Calculated properties

NbSe8W3 (Imm2) was studied in GFN1-xTB (tight binding), where its V/N equals 18.5 Å³/atom.
Within DFT-LDA, BP (P63/mmc) is found to have a V/N of 15.4 Å³/atom. When BP (F-43m) is measured, the volume is 11.77 Å³/atom (diffraction).
CoSi4Ti (Amm2) was studied in r²SCAN, where its V/N equals 12.9 Å³/atom.
O6Pb2RuSn (P4/mmm) was studied in GGA-PBEsol, where its V/N equals 12.8 Å³/atom.
In2N5Sc2Y (I4mm) was studied in r²SCAN, where its V/N equals 12.7 Å³/atom.
Within PET-MAD-S 1.6 (machine-learned potential), Ta2O5 (Pmm2) (+2% biaxial strain in the (001) plane) is found to have a V/N of 12.8 Å³/atom. When unstrained Ta2O5 (Pmmm) is measured, the volume is 12.73 Å³/atom (diffraction).
α-Zr (P63/mmc) was studied in MEAM (force field), where its V/N equals 23.2 Å³/atom. In the lab, Zr (P63/mmc) shows a volume of 23.28 Å³/atom (diffraction).
MoNbSi4 (Cmmm) was studied in GGA-PBEsol, where its V/N equals 13.9 Å³/atom.